Relaxed structures from a DFT study of Cu on Nb's site in LiNbO3 (R3c)

They can include metastable forms and reference structures, such as a clean host or a free molecule. Learned potentials proposed many of the starting structures, and made any amorphous part.

A periodic cell (CuLi16Nb15O48, charge +3, net moment 3 μB), relaxed in DD-RSH-CAM with forces of up to 0.16 eV/Å left:
80
Lattice="-5.1376 -8.8986 0 -10.2753 0 0 -5.1376 -2.9662 -9.2559" pbc="T T T"
Li -10.285 -2.979 -9.24
Nb -15.464 -6.121 -8.651
Nb -10.278 -5.901 -8.575
Nb -12.861 -10.377 -8.536
Nb -18 -10.333 -8.539
O -9.377 -10.427 -7.767
O -6.791 -2.836 -7.754
O -17.376 -8.797 -7.655
O -14.415 -7.269 -7.66
O -9.199 -7.142 -7.673
O -11.857 -6.251 -7.652
O -14.427 -4.588 -7.721
O -9.743 -4.382 -7.656
O -14.505 -10.614 -7.645
O -12.209 -8.911 -7.606
O -6.667 -6.039 -7.572
O -11.911 -2.738 -7.613
Li -10.23 -8.746 -7.176
Li -7.838 -4.413 -7.118
Li -12.614 -4.574 -7.006
Cu -5.109 -2.965 -6.965
Li -15.435 -8.912 -6.928
Nb -12.861 -7.464 -6.224
Nb -7.695 -7.399 -6.232
Nb -10.309 -2.887 -6.248
O -13.411 -5.904 -5.356
O -8.262 -5.811 -5.361
O -11.395 -4.221 -5.385
O -16.072 -10.316 -5.337
O -13.879 -8.725 -5.334
O -8.777 -8.644 -5.338
O -11.213 -7.746 -5.335
O -16.371 -7.633 -5.33
O -5.874 -3.941 -5.262
O -8.706 -3.21 -5.334
O -3.942 -3.012 -5.251
Li -10.285 -5.884 -5.113
O -5.064 -3.198 -4.578
Li -7.735 -10.26 -4.51
Li -15.3 -6.053 -4.514
Li -7.986 -1.509 -4.463
Nb -15.449 -8.876 -3.919
Nb -12.717 -4.555 -3.851
Nb -10.204 -8.693 -3.806
Nb -7.872 -4.442 -3.848
O -11.847 -9.135 -3.082
O -6.7 -5.655 -3.073
O -4.126 -4.766 -3.057
O -7.175 -2.885 -3.075
O -4.13 -1.222 -3.085
O -6.78 -9.137 -3.02
O -14.845 -7.376 -3.028
O -11.797 -5.827 -2.98
O -12.254 -2.957 -3.044
O -9.287 -1.254 -3.026
O -9.54 -7.285 -2.914
O -9.409 -4.617 -2.935
Li -10.323 -2.852 -2.368
Li -12.924 -7.452 -2.289
Li -7.583 -7.394 -2.282
Li -5.152 -2.928 -2.275
Nb -5.141 -5.882 -1.62
Nb -7.715 -1.48 -1.603
Nb -2.584 -1.46 -1.588
Nb -10.261 -5.967 -1.52
O -6.203 -7.179 -0.778
O -13.793 -6.148 -0.755
O -13.464 -8.84 -0.748
O -8.354 -8.847 -0.737
O -11.264 -7.24 -0.679
O -10.992 -4.417 -0.679
O -5.746 -4.373 -0.738
O -8.743 -2.765 -0.734
O -3.609 -2.76 -0.744
O -11.229 -1.7 -0.715
O -6.101 -1.708 -0.717
O -8.668 -6.085 -0.639
Li -15.457 -8.803 -0.532
Li -2.716 -4.472 -0.066
Li -7.643 -4.408 0

A periodic cell (CuLi16Nb15O48, charge +2, net moment 4 μB), relaxed in DD-RSH-CAM with forces of up to 0.21 eV/Å left:
80
Lattice="-5.1376 -8.8986 0 -10.2753 0 0 -5.1376 -2.9662 -9.2559" pbc="T T T"
Nb -15.403 -5.975 -8.553
Nb -10.271 -5.929 -8.563
Nb -18.039 -10.394 -8.548
Nb -12.867 -10.395 -8.516
O -9.427 -10.653 -7.777
O -14.675 -4.461 -7.758
O -9.236 -7.198 -7.669
O -11.885 -6.241 -7.67
O -9.75 -4.403 -7.651
O -6.806 -2.894 -7.731
O -14.501 -10.617 -7.639
O -17.43 -8.873 -7.64
O -12.192 -8.945 -7.575
O -14.38 -7.242 -7.645
O -6.715 -6.129 -7.606
O -11.912 -2.772 -7.63
Li -10.219 -8.826 -7.163
Li -12.768 -4.57 -7.109
Li -15.418 -8.9 -6.952
Li -7.865 -4.444 -7.025
Cu -5.232 -3.124 -6.784
Nb -12.834 -7.439 -6.218
Nb -7.687 -7.418 -6.244
Nb -10.337 -2.919 -6.232
O -8.298 -5.858 -5.366
O -6.063 -4.328 -5.44
O -16.053 -10.317 -5.331
O -13.858 -8.707 -5.336
O -8.745 -8.66 -5.316
O -11.208 -7.729 -5.315
O -16.366 -7.648 -5.339
O -13.399 -5.873 -5.343
O -11.444 -4.19 -5.346
O -8.735 -3.236 -5.345
O -4.108 -2.587 -5.263
O -5.179 -1.922 -5.229
Li -10.253 -5.895 -4.783
Li -15.344 -5.92 -4.619
Li -7.588 -10.193 -4.453
Li -7.955 -1.526 -4.498
Nb -15.401 -8.859 -3.911
Nb -7.791 -4.486 -3.895
Nb -10.179 -8.759 -3.823
Nb -12.744 -4.574 -3.815
O -11.83 -9.179 -3.106
O -4.192 -4.67 -3.11
O -12.266 -2.957 -3.053
O -7.091 -2.928 -3.136
O -9.248 -1.276 -3.055
O -6.731 -9.126 -3.012
O -14.791 -7.351 -3.035
O -6.718 -5.722 -3.034
O -9.372 -4.674 -2.997
O -4.074 -1.224 -2.995
O -9.577 -7.319 -2.932
O -11.812 -5.835 -2.95
Li -5.127 -2.965 -2.364
Li -12.866 -7.487 -2.274
Li -7.612 -7.416 -2.263
Li -10.286 -2.904 -2.328
Nb -5.149 -5.917 -1.61
Nb -7.68 -1.518 -1.631
Nb -2.575 -1.479 -1.565
Nb -10.249 -5.934 -1.482
O -13.407 -8.86 -0.794
O -8.686 -2.799 -0.764
O -8.326 -8.852 -0.716
O -11.259 -7.23 -0.659
O -6.167 -7.2 -0.743
O -13.797 -6.16 -0.731
O -10.919 -4.414 -0.675
O -5.743 -4.401 -0.732
O -3.57 -2.781 -0.698
O -11.2 -1.735 -0.749
O -6.069 -1.732 -0.733
O -8.629 -6.124 -0.629
Li -15.379 -8.909 -0.273
Li -2.614 -4.47 -0.009
Li -7.667 -4.415 -0.007
Li -5.151 -0.014 0.001

A periodic cell (CuLi16Nb15O48, charge +1, net moment 3 μB), relaxed in DD-RSH-CAM with forces of up to 0.12 eV/Å left:
80
Lattice="-5.1376 -8.8986 0 -10.2753 0 0 -5.1376 -2.9662 -9.2559" pbc="T T T"
Li -12.819 -7.429 -9.25
Nb -15.373 -5.961 -8.554
Nb -10.278 -5.927 -8.556
Nb -18.058 -10.393 -8.549
Nb -12.903 -10.402 -8.518
O -9.413 -10.647 -7.786
O -14.614 -4.534 -7.753
O -14.563 -10.58 -7.652
O -17.432 -8.861 -7.651
O -14.379 -7.286 -7.667
O -9.256 -7.198 -7.658
O -11.889 -6.22 -7.669
O -9.745 -4.394 -7.657
O -6.927 -2.868 -7.731
O -12.204 -8.911 -7.622
O -6.716 -6.146 -7.63
O -11.907 -2.775 -7.649
Li -10.264 -8.846 -7.156
Li -12.787 -4.55 -7.081
Li -15.422 -8.888 -6.965
Li -7.879 -4.433 -7.036
Cu -5.242 -3.156 -6.737
Nb -7.672 -7.408 -6.257
Nb -12.85 -7.449 -6.238
Nb -10.344 -2.904 -6.241
O -11.216 -7.789 -5.356
O -13.408 -5.89 -5.355
O -8.296 -5.849 -5.384
O -6.091 -4.347 -5.391
O -11.464 -4.165 -5.354
O -8.745 -3.216 -5.351
O -16.057 -10.306 -5.331
O -13.868 -8.716 -5.34
O -8.708 -8.64 -5.301
O -16.359 -7.646 -5.344
O -3.778 -2.509 -5.093
O -4.965 -1.995 -5.113
Li -10.243 -5.953 -4.674
Li -15.316 -5.889 -4.609
Li -7.581 -10.125 -4.511
Li -7.941 -1.551 -4.503
Nb -15.401 -8.855 -3.906
Nb -10.184 -8.826 -3.858
Nb -7.781 -4.499 -3.912
Nb -12.766 -4.525 -3.84
O -11.848 -9.228 -3.14
O -4.21 -4.659 -3.121
O -7.098 -2.942 -3.139
O -9.26 -1.279 -3.054
O -6.726 -9.123 -3.01
O -14.784 -7.347 -3.034
O -9.639 -7.332 -3.001
O -11.844 -5.811 -2.992
O -6.73 -5.734 -3.021
O -9.386 -4.696 -3.048
O -12.251 -2.968 -2.99
O -4.082 -1.199 -2.908
Li -5.138 -2.969 -2.39
Li -10.283 -2.937 -2.276
Li -12.864 -7.447 -2.241
Li -7.662 -7.404 -2.23
Nb -5.159 -5.919 -1.613
Nb -7.686 -1.517 -1.641
Nb -2.565 -1.474 -1.55
Nb -10.27 -5.938 -1.528
O -13.419 -8.866 -0.8
O -8.691 -2.824 -0.798
O -8.33 -8.827 -0.734
O -11.283 -7.237 -0.708
O -6.159 -7.195 -0.736
O -13.798 -6.155 -0.745
O -8.645 -6.134 -0.703
O -10.916 -4.416 -0.719
O -5.734 -4.391 -0.739
O -3.545 -2.766 -0.66
O -11.183 -1.707 -0.718
O -6.079 -1.734 -0.741
Li -15.39 -8.876 -0.241
Li -2.58 -4.459 -0.001
Li -5.184 -0.002 -0.004

A periodic cell (CuLi16Nb15O48, charge -1, net moment 3 μB), relaxed in DD-RSH-CAM with forces of up to 0.18 eV/Å left:
80
Lattice="-5.1376 -8.8986 0 -10.2753 0 0 -5.1376 -2.9662 -9.2559" pbc="T T T"
Li -5.15 -2.951 -9.173
Nb -18.007 -10.386 -8.531
Nb -12.827 -10.412 -8.542
Nb -15.407 -5.928 -8.531
Nb -10.28 -5.904 -8.539
O -14.465 -10.622 -7.671
O -17.379 -8.869 -7.657
O -12.213 -8.882 -7.682
O -14.393 -7.24 -7.666
O -9.258 -7.221 -7.683
O -6.753 -6.182 -7.651
O -9.652 -4.418 -7.656
O -11.822 -2.767 -7.682
O -6.672 -2.768 -7.653
O -9.318 -10.643 -7.614
O -11.88 -6.177 -7.646
O -14.814 -4.44 -7.639
Li -10.207 -8.857 -7.096
Li -15.425 -8.919 -6.971
Li -12.898 -4.383 -6.881
Li -7.584 -4.41 -6.888
Cu -5.126 -3.064 -6.396
Nb -12.856 -7.45 -6.241
Nb -7.726 -7.412 -6.229
Nb -10.273 -2.955 -6.232
O -16.047 -10.348 -5.355
O -13.877 -8.734 -5.37
O -8.752 -8.731 -5.378
O -11.23 -7.787 -5.369
O -11.28 -4.254 -5.371
O -10.959 -10.517 -5.274
O -16.381 -7.655 -5.338
O -13.434 -5.966 -5.328
O -8.343 -5.921 -5.348
O -6.202 -4.288 -5.335
O -13.791 -3.299 -5.333
O -8.674 -3.179 -5.329
Li -5.145 -5.863 -4.699
Li -2.676 -1.549 -4.747
Li -7.783 -1.498 -4.606
Li -10.27 -5.782 -4.54
Nb -12.907 -4.363 -3.982
Nb -7.583 -4.421 -3.981
Nb -15.429 -8.884 -3.913
Nb -10.25 -8.848 -3.893
O -11.792 -5.698 -3.074
O -9.287 -4.695 -3.052
O -9.255 -1.288 -3.051
O -4.139 -1.3 -3.063
O -11.878 -9.123 -3.021
O -6.754 -9.11 -3.011
O -14.792 -7.394 -3.029
O -9.63 -7.382 -3.019
O -6.679 -5.748 -3.021
O -4.184 -4.698 -3.005
O -12.231 -2.904 -3.035
O -7.074 -2.912 -3.022
Li -10.232 -2.999 -2.395
Li -7.707 -7.366 -2.26
Li -12.78 -7.328 -2.326
Li -5.12 -2.954 -2.321
Nb -10.286 -5.863 -1.64
Nb -5.146 -5.925 -1.606
Nb -7.713 -1.466 -1.601
Nb -2.554 -1.485 -1.609
O -11.308 -7.18 -0.758
O -13.467 -8.866 -0.707
O -8.323 -8.865 -0.726
O -6.156 -7.229 -0.726
O -13.817 -6.17 -0.692
O -8.674 -6.17 -0.724
O -10.893 -4.377 -0.719
O -5.756 -4.419 -0.717
O -8.717 -2.759 -0.716
O -3.591 -2.764 -0.741
O -11.238 -1.702 -0.695
O -6.095 -1.707 -0.704
Li -10.291 -8.817 -0.028
Li -7.721 -4.485 -0.04
Li -2.574 -4.45 -0.005

A periodic cell (CuLi16Nb15O48, charge -2, net moment 2 μB), relaxed in DD-RSH-CAM with forces of up to 0.14 eV/Å left:
80
Lattice="-5.1376 -8.8986 0 -10.2753 0 0 -5.1376 -2.9662 -9.2559" pbc="T T T"
Li -5.127 -2.945 -9.12
Nb -17.992 -10.38 -8.541
Nb -12.837 -10.392 -8.541
Nb -15.404 -5.915 -8.54
Nb -10.273 -5.931 -8.522
O -14.474 -10.612 -7.671
O -17.36 -8.862 -7.666
O -12.242 -8.855 -7.678
O -14.406 -7.228 -7.666
O -9.283 -7.234 -7.651
O -6.762 -6.178 -7.68
O -11.897 -6.146 -7.652
O -11.826 -2.77 -7.675
O -9.3 -10.635 -7.639
O -14.838 -4.429 -7.627
O -9.644 -4.426 -7.648
O -6.696 -2.734 -7.63
Li -15.411 -8.897 -6.988
Li -10.305 -9.041 -6.916
Li -12.93 -4.35 -6.905
Li -7.568 -4.414 -6.912
Cu -5.137 -2.965 -6.3
Nb -12.847 -7.411 -6.228
Nb -7.711 -7.418 -6.227
Nb -10.27 -2.964 -6.227
O -16.041 -10.342 -5.354
O -13.853 -8.721 -5.355
O -11.237 -7.641 -5.357
O -8.323 -5.91 -5.363
O -11.278 -4.252 -5.367
O -10.839 -10.306 -5.314
O -8.676 -8.715 -5.335
O -16.353 -7.632 -5.346
O -13.484 -5.927 -5.335
O -6.21 -4.238 -5.312
O -13.781 -3.257 -5.311
O -8.671 -3.159 -5.327
Li -12.769 -10.398 -4.72
Li -5.149 -5.864 -4.722
Li -12.894 -1.53 -4.723
Li -10.269 -5.925 -4.591
Nb -10.311 -9.003 -3.968
Nb -12.917 -4.363 -3.969
Nb -7.595 -4.427 -3.969
Nb -15.412 -8.897 -3.91
O -9.696 -7.407 -3.07
O -11.839 -5.698 -3.068
O -9.297 -4.706 -3.073
O -11.924 -9.145 -3.023
O -6.756 -9.113 -3.026
O -14.787 -7.394 -3.022
O -6.684 -5.758 -3.016
O -4.203 -4.679 -3.004
O -12.226 -2.906 -3.021
O -7.086 -2.928 -2.996
O -9.289 -1.297 -3.02
O -4.132 -1.303 -2.996
Li -7.77 -7.4 -2.364
Li -10.253 -3.029 -2.368
Li -12.79 -7.362 -2.35
Li -5.138 -2.965 -2.325
Nb -10.277 -5.926 -1.693
Nb -5.151 -5.935 -1.599
Nb -7.709 -1.47 -1.599
Nb -2.559 -1.489 -1.6
O -11.313 -7.205 -0.763
O -8.668 -6.192 -0.75
O -10.862 -4.41 -0.754
O -13.471 -8.872 -0.7
O -8.317 -8.875 -0.71
O -6.137 -7.23 -0.702
O -13.807 -6.158 -0.705
O -5.758 -4.418 -0.711
O -8.712 -2.766 -0.709
O -3.574 -2.777 -0.711
O -11.229 -1.702 -0.696
O -6.091 -1.704 -0.704
Li -10.288 -8.845 -0.056
Li -12.798 -4.457 -0.043
Li -7.741 -4.481 -0.043

A periodic cell (CuLi16Nb15O48, charge -3, net moment 1 μB), relaxed in DD-RSH-CAM with forces of up to 0.16 eV/Å left:
80
Lattice="-5.1376 -8.8986 0 -10.2753 0 0 -5.1376 -2.9662 -9.2559" pbc="T T T"
Li -5.112 -2.938 -9.08
Nb -17.952 -10.343 -8.571
Nb -12.838 -10.391 -8.536
Nb -15.401 -5.918 -8.538
Nb -10.273 -5.932 -8.519
O -9.281 -10.49 -7.795
O -14.481 -10.602 -7.666
O -17.316 -8.827 -7.679
O -12.242 -8.846 -7.67
O -14.405 -7.239 -7.661
O -9.28 -7.235 -7.653
O -6.766 -6.165 -7.668
O -14.786 -4.438 -7.689
O -11.813 -2.764 -7.668
O -6.723 -2.745 -7.66
O -11.895 -6.146 -7.648
O -9.641 -4.426 -7.648
Li -15.408 -8.894 -6.979
Li -10.311 -9.05 -6.915
Li -7.561 -4.421 -6.896
Li -12.937 -4.315 -6.907
Cu -5.125 -2.963 -6.292
Nb -12.847 -7.406 -6.225
Nb -7.72 -7.42 -6.223
Nb -10.275 -2.969 -6.227
O -11.259 -4.262 -5.358
O -16.039 -10.344 -5.343
O -10.873 -10.246 -5.298
O -13.853 -8.72 -5.347
O -8.668 -8.739 -5.344
O -16.362 -7.638 -5.33
O -11.242 -7.611 -5.345
O -8.391 -5.958 -5.342
O -13.497 -5.929 -5.333
O -6.297 -4.42 -5.283
O -13.71 -3.246 -5.298
O -8.67 -3.161 -5.328
Li -12.778 -10.401 -4.718
Li -5.163 -5.904 -4.689
Li -12.884 -1.53 -4.714
Li -10.29 -5.934 -4.568
Nb -10.321 -9.016 -3.977
Nb -7.583 -4.451 -3.97
Nb -12.931 -4.349 -3.975
Nb -15.415 -8.902 -3.912
O -9.683 -7.397 -3.073
O -11.847 -5.713 -3.078
O -9.345 -4.709 -3.074
O -11.928 -9.133 -3.006
O -6.758 -9.112 -3.02
O -14.79 -7.395 -3.027
O -6.712 -5.78 -2.956
O -4.229 -4.67 -3.016
O -12.219 -2.912 -2.995
O -7.08 -2.931 -3.001
O -9.294 -1.301 -3.018
O -4.132 -1.308 -2.99
Li -12.784 -7.354 -2.358
Li -10.255 -3.048 -2.353
Li -7.787 -7.4 -2.341
Li -5.142 -2.967 -2.316
Nb -10.265 -5.915 -1.727
Nb -5.146 -5.934 -1.593
Nb -7.706 -1.477 -1.602
Nb -2.561 -1.486 -1.595
O -11.301 -7.216 -0.787
O -8.661 -6.185 -0.754
O -13.764 -6.122 -0.767
O -10.865 -4.4 -0.759
O -13.452 -8.877 -0.715
O -8.33 -8.866 -0.718
O -6.125 -7.228 -0.692
O -5.753 -4.416 -0.702
O -8.707 -2.786 -0.723
O -3.573 -2.777 -0.706
O -11.232 -1.694 -0.693
O -6.084 -1.713 -0.705
Li -10.296 -8.842 -0.05
Li -7.739 -4.491 -0.044
Li -12.779 -4.445 -0.045

A periodic cell (CuLi16Nb15O48, charge -4), relaxed in DD-RSH-CAM with forces of up to 0.16 eV/Å left:
80
Lattice="-5.1376 -8.8986 0 -10.2753 0 0 -5.1376 -2.9662 -9.2559" pbc="T T T"
Li -5.142 -2.967 -8.86
Nb -17.961 -10.353 -8.561
Nb -12.878 -10.374 -8.558
Nb -15.398 -5.965 -8.561
Nb -10.273 -5.931 -8.551
O -9.29 -10.498 -7.8
O -14.717 -4.506 -7.797
O -6.819 -2.796 -7.795
O -14.513 -10.588 -7.684
O -12.23 -8.858 -7.653
O -17.324 -8.837 -7.683
O -14.404 -7.275 -7.68
O -9.257 -7.215 -7.681
O -11.895 -6.179 -7.682
O -6.766 -6.167 -7.657
O -9.673 -4.409 -7.68
O -11.83 -2.776 -7.652
Li -15.412 -8.9 -6.989
Li -10.347 -9.179 -6.881
Li -7.428 -4.38 -6.887
Li -13.042 -4.246 -6.884
Nb -12.819 -7.385 -6.231
Nb -7.745 -7.406 -6.233
Nb -10.266 -3.001 -6.231
Cu -5.135 -2.967 -6.068
O -8.7 -8.737 -5.366
O -13.494 -5.895 -5.366
O -8.638 -3.164 -5.358
O -16.017 -10.355 -5.348
O -11.008 -10.098 -5.269
O -13.854 -8.693 -5.349
O -16.377 -7.649 -5.342
O -11.245 -7.53 -5.322
O -8.411 -5.969 -5.333
O -6.304 -4.488 -5.269
O -11.177 -4.3 -5.331
O -13.514 -3.212 -5.265
Li -12.812 -10.38 -4.71
Li -5.153 -5.901 -4.7
Li -12.861 -1.507 -4.705
Li -10.273 -5.932 -4.533
Nb -10.333 -9.007 -3.962
Nb -7.584 -4.441 -3.963
Nb -12.909 -4.343 -3.96
Nb -15.412 -8.896 -3.944
O -6.754 -9.143 -3.053
O -14.812 -7.379 -3.05
O -9.665 -7.367 -3.067
O -11.82 -5.743 -3.064
O -9.339 -4.697 -3.069
O -4.231 -4.658 -3.042
O -7.053 -2.909 -3.036
O -9.261 -1.278 -3.049
O -4.131 -1.338 -3.039
O -11.912 -9.087 -2.942
O -6.729 -5.771 -2.94
O -12.185 -2.943 -2.938
Li -7.815 -7.386 -2.313
Li -12.768 -7.337 -2.313
Li -10.242 -3.077 -2.311
Li -5.135 -2.966 -2.318
Nb -10.278 -5.933 -1.744
Nb -5.147 -5.947 -1.606
Nb -7.719 -1.468 -1.609
Nb -2.553 -1.477 -1.606
O -8.359 -8.844 -0.792
O -11.293 -7.221 -0.772
O -8.658 -6.17 -0.768
O -13.76 -6.138 -0.787
O -10.88 -4.412 -0.771
O -8.718 -2.815 -0.794
O -13.455 -8.891 -0.701
O -6.125 -7.209 -0.703
O -5.739 -4.412 -0.719
O -3.589 -2.763 -0.72
O -11.252 -1.696 -0.694
O -6.095 -1.725 -0.712
Li -10.303 -8.839 -0.035
Li -12.779 -4.453 -0.036
Li -7.741 -4.499 -0.04

A periodic cell (CuLi16Nb15O48), relaxed in DD-RSH-CAM with forces of up to 0.25 eV/Å left:
80
Lattice="-5.1376 -8.8986 0 -10.2753 0 0 -5.1376 -2.9662 -9.2559" pbc="T T T"
Li -12.805 -7.398 -9.24
Nb -17.951 -10.317 -8.613
Nb -10.256 -5.912 -8.555
Nb -12.81 -10.419 -8.489
Nb -15.429 -5.94 -8.544
O -9.303 -10.473 -7.904
O -17.338 -8.82 -7.675
O -9.244 -7.232 -7.695
O -11.881 -6.199 -7.66
O -14.742 -4.382 -7.745
O -11.833 -2.761 -7.712
O -14.457 -10.615 -7.632
O -12.203 -8.896 -7.605
O -14.397 -7.204 -7.648
O -6.747 -6.131 -7.622
O -9.698 -4.426 -7.625
O -6.71 -2.811 -7.587
Li -10.188 -8.889 -7.197
Li -12.774 -4.493 -7.148
Li -15.427 -8.879 -6.959
Li -7.696 -4.433 -6.852
Cu -5.168 -3.146 -6.617
Nb -10.35 -2.92 -6.252
Nb -12.84 -7.42 -6.218
Nb -7.738 -7.414 -6.232
O -16.06 -10.303 -5.36
O -13.878 -8.695 -5.351
O -8.756 -8.749 -5.368
O -13.459 -5.873 -5.361
O -11.518 -4.143 -5.391
O -11.24 -7.732 -5.315
O -16.404 -7.638 -5.321
O -8.473 -5.993 -5.328
O -6.37 -4.513 -5.291
O -8.794 -3.237 -5.303
O -3.943 -2.786 -5.324
O -5.125 -2.128 -5.166
Li -5.173 -5.904 -4.666
Li -7.646 -10.271 -4.598
Li -10.254 -5.807 -4.585
Li -7.976 -1.547 -4.477
Nb -7.61 -4.509 -3.985
Nb -15.427 -8.854 -3.91
Nb -10.171 -8.819 -3.872
Nb -12.843 -4.527 -3.866
O -11.835 -9.244 -3.163
O -4.256 -4.661 -3.09
O -9.273 -1.281 -3.064
O -6.756 -9.128 -3.018
O -14.803 -7.367 -3.038
O -9.608 -7.396 -2.951
O -11.874 -5.773 -3.028
O -9.43 -4.765 -3.033
O -12.283 -2.947 -3.048
O -7.137 -2.95 -3.05
O -4.083 -1.246 -2.972
O -6.749 -5.793 -2.93
Li -5.155 -2.94 -2.471
Li -10.254 -2.983 -2.416
Li -12.808 -7.43 -2.26
Li -7.635 -7.417 -2.217
Nb -5.157 -5.916 -1.6
Nb -10.173 -5.84 -1.57
Nb -7.683 -1.519 -1.628
Nb -2.557 -1.481 -1.575
O -13.386 -8.847 -0.832
O -11.252 -7.188 -0.794
O -13.753 -6.103 -0.814
O -8.285 -8.849 -0.683
O -6.131 -7.222 -0.68
O -10.898 -4.37 -0.679
O -5.745 -4.417 -0.7
O -8.692 -2.769 -0.715
O -3.556 -2.768 -0.687
O -11.202 -1.709 -0.728
O -6.069 -1.728 -0.722
O -8.626 -6.126 -0.633
Li -15.291 -8.861 -0.061
Li -10.304 -8.835 -0.044
Li -2.582 -4.449 -0.004

A periodic cell (CuLi16Nb15O48), relaxed in DD-RSH-CAM with forces of up to 0.13 eV/Å left:
80
Lattice="-5.1376 -8.8986 0 -10.2753 0 0 -5.1376 -2.9662 -9.2559" pbc="T T T"
Li -12.793 -7.404 -9.246
Nb -17.979 -10.34 -8.592
Nb -15.409 -5.967 -8.55
Nb -10.252 -5.918 -8.554
Nb -12.864 -10.409 -8.509
O -9.323 -10.531 -7.86
O -14.677 -4.477 -7.77
O -17.363 -8.838 -7.663
O -14.383 -7.25 -7.655
O -9.243 -7.232 -7.691
O -11.877 -6.223 -7.665
O -6.839 -2.865 -7.705
O -11.854 -2.779 -7.7
O -14.514 -10.598 -7.644
O -12.199 -8.916 -7.6
O -6.74 -6.151 -7.63
O -9.711 -4.426 -7.624
Li -10.202 -8.892 -7.231
Li -12.774 -4.522 -7.152
Li -15.434 -8.874 -6.956
Li -7.737 -4.454 -6.879
Cu -5.302 -3.252 -6.661
Nb -12.835 -7.436 -6.227
Nb -7.718 -7.411 -6.234
Nb -10.352 -2.907 -6.25
O -16.071 -10.302 -5.351
O -8.429 -5.954 -5.354
O -13.441 -5.879 -5.362
O -11.516 -4.146 -5.379
O -13.873 -8.708 -5.346
O -8.728 -8.707 -5.33
O -11.235 -7.753 -5.319
O -16.38 -7.631 -5.327
O -6.339 -4.43 -5.297
O -8.795 -3.217 -5.311
O -4.037 -2.53 -5.203
O -5.153 -1.886 -5.16
Li -5.149 -5.876 -4.679
Li -10.198 -5.835 -4.582
Li -7.632 -10.234 -4.506
Li -7.962 -1.542 -4.483
Nb -7.606 -4.489 -3.986
Nb -15.411 -8.852 -3.914
Nb -10.182 -8.82 -3.857
Nb -12.785 -4.556 -3.845
O -11.843 -9.231 -3.139
O -4.219 -4.655 -3.115
O -7.12 -2.933 -3.061
O -9.267 -1.281 -3.059
O -6.744 -9.134 -3.023
O -14.787 -7.368 -3.03
O -9.595 -7.379 -2.961
O -11.845 -5.821 -3.016
O -6.718 -5.78 -2.964
O -9.403 -4.759 -3.049
O -12.261 -2.963 -3.036
O -4.082 -1.234 -2.944
Li -10.245 -2.984 -2.391
Li -5.124 -2.948 -2.39
Li -12.804 -7.446 -2.231
Li -7.634 -7.414 -2.244
Nb -10.179 -5.861 -1.577
Nb -5.152 -5.926 -1.606
Nb -7.689 -1.525 -1.626
Nb -2.554 -1.474 -1.565
O -13.403 -8.858 -0.814
O -11.253 -7.197 -0.782
O -13.762 -6.123 -0.788
O -8.689 -2.801 -0.751
O -8.314 -8.84 -0.719
O -6.132 -7.211 -0.7
O -8.614 -6.121 -0.66
O -10.901 -4.391 -0.711
O -5.733 -4.409 -0.722
O -3.555 -2.769 -0.683
O -11.195 -1.711 -0.724
O -6.072 -1.731 -0.719
Li -15.303 -8.876 -0.076
Li -10.323 -8.846 -0.047
Li -2.576 -4.452 -0.001

A periodic cell (CuLi16Nb15O48, charge +2, net moment 2 μB), relaxed in DD-RSH-CAM with forces of up to 0.52 eV/Å left:
80
Lattice="-5.1376 -8.8986 0 -10.2753 0 0 -5.1376 -2.9662 -9.2559" pbc="T T T"
Li -10.286 -2.985 -9.251
Nb -15.409 -5.968 -8.552
Nb -10.271 -5.931 -8.568
Nb -18.035 -10.394 -8.549
Nb -12.863 -10.394 -8.514
O -9.425 -10.648 -7.779
O -14.379 -7.23 -7.654
O -9.239 -7.199 -7.668
O -11.883 -6.235 -7.671
O -14.695 -4.439 -7.741
O -9.747 -4.403 -7.658
O -6.796 -2.881 -7.698
O -14.497 -10.617 -7.643
O -17.432 -8.868 -7.648
O -12.189 -8.934 -7.592
O -6.718 -6.123 -7.612
O -11.911 -2.779 -7.634
Li -10.224 -8.83 -7.173
Li -12.782 -4.569 -7.119
Li -7.871 -4.427 -7.02
Li -15.415 -8.896 -6.943
Cu -5.228 -3.107 -6.772
Nb -12.834 -7.433 -6.218
Nb -7.687 -7.416 -6.244
Nb -10.341 -2.922 -6.233
O -6.048 -4.322 -5.452
O -8.301 -5.857 -5.366
O -16.053 -10.318 -5.342
O -13.861 -8.709 -5.347
O -8.732 -8.652 -5.31
O -11.212 -7.73 -5.321
O -16.362 -7.648 -5.346
O -13.403 -5.872 -5.348
O -11.441 -4.193 -5.342
O -8.738 -3.238 -5.349
O -4.067 -2.542 -5.267
O -5.173 -1.88 -5.211
Li -10.254 -5.896 -4.778
Li -15.331 -5.91 -4.609
Li -7.609 -10.202 -4.461
Li -7.955 -1.542 -4.505
Nb -15.403 -8.861 -3.914
Nb -7.8 -4.492 -3.899
Nb -10.182 -8.777 -3.829
Nb -12.747 -4.574 -3.813
O -11.835 -9.196 -3.114
O -4.199 -4.666 -3.12
O -7.099 -2.937 -3.138
O -9.248 -1.275 -3.059
O -6.729 -9.135 -3.018
O -14.794 -7.353 -3.041
O -6.717 -5.725 -3.041
O -9.378 -4.681 -2.998
O -12.259 -2.964 -3.043
O -4.067 -1.219 -2.976
O -9.599 -7.327 -2.933
O -11.822 -5.831 -2.942
Li -5.122 -2.969 -2.36
Li -12.877 -7.488 -2.263
Li -7.618 -7.424 -2.255
Li -10.29 -2.9 -2.31
Nb -5.152 -5.924 -1.612
Nb -7.683 -1.521 -1.637
Nb -2.568 -1.486 -1.564
Nb -10.252 -5.94 -1.486
O -13.405 -8.862 -0.796
O -8.689 -2.795 -0.758
O -8.31 -8.858 -0.704
O -11.263 -7.234 -0.658
O -6.167 -7.203 -0.743
O -13.8 -6.167 -0.735
O -10.913 -4.417 -0.669
O -5.741 -4.407 -0.735
O -3.559 -2.784 -0.692
O -11.187 -1.732 -0.746
O -6.068 -1.743 -0.746
O -8.634 -6.135 -0.634
Li -15.358 -8.928 -0.267
Li -2.624 -4.479 -0.005
Li -7.666 -4.424 -0.002
